Simulation summary

With r2SCAN, we obtain for La2FeO2S2 [Ibam] an atomic volume of 19.6 Å3/atom.
Calculations on barite-type BaSeO$_4$ with r2SCAN yield an atomic volume of 15.8 Å3/atom. Experiment gives it a volume of 15.65 Å³/atom (diffraction).
With r2SCAN+U, we obtain for BaVO$_3$ [P4mm, tetragonal] an atomic volume of 12.7 Å3/atom.
Calculations on VP$_2$O$_7$ [P2$_1$/c, monoclinic] with PBE+U yield an atomic volume of 11.0 Å3/atom. Experiment gives VP2O7 (P21) a volume of 12.38 Å³/atom (diffraction).
With PBE, we obtain for Cd2CrSbO6 [P21/c] an atomic volume of 11.7 Å3/atom.
Calculations on TeOF$_2$ [P4$_1$, tetragonal] with r2SCAN+rVV10 yield an atomic volume of 15.7 Å3/atom. Measurements on TeOF2 (P21) find a volume of 15.07 Å³/atom (diffraction).
Calculations on LiTl$_3$F$_6$ [Fm-3m, cubic] with HSE06 yield an atomic volume of 15.9 Å3/atom.
With r2SCAN, we obtain for Li$_2$Ni$_3$Te$_2$O$_{12}$ [R-3, rhombohedral] an atomic volume of 10.0 Å3/atom.
Calculations on α-Sr$_3$(PO$_4$)$_2$ [R-3m, rhombohedral] with r2SCAN yield an atomic volume of 12.8 Å3/atom. Experimentally, it has a volume of 12.76 Å³/atom (300 K, diffraction).
Calculations on LiTi2Cl6 [C2] with r2SCAN+U+rVV10 yield an atomic volume of 22.0 Å3/atom.
Calculations on PdSnF$_8$ [Imm2, orthorhombic] with HSE06 yield an atomic volume of 13.5 Å3/atom.
With r2SCAN+rVV10, we obtain for Ac6NiI10 [P-1] an atomic volume of 45.1 Å3/atom.
Calculations on NaSbO$_2$(OH)$_2$ [P2$_1$2$_1$2, orthorhombic] with r2SCAN+rVV10 yield an atomic volume of 9.8 Å3/atom.
With r2SCAN+U, we obtain for Na2Ga2Al2O7 [P1] (no spin) an atomic volume of 10.9 Å3/atom.
With r2SCAN, we obtain for BaSn$_2$P$_2$ [R-3m, rhombohedral] an atomic volume of 27.9 Å3/atom.
With r2SCAN+U, we obtain for K$_6$Lu$_5$VO$_{12}$ [R3m, rhombohedral] an atomic volume of 15.2 Å3/atom.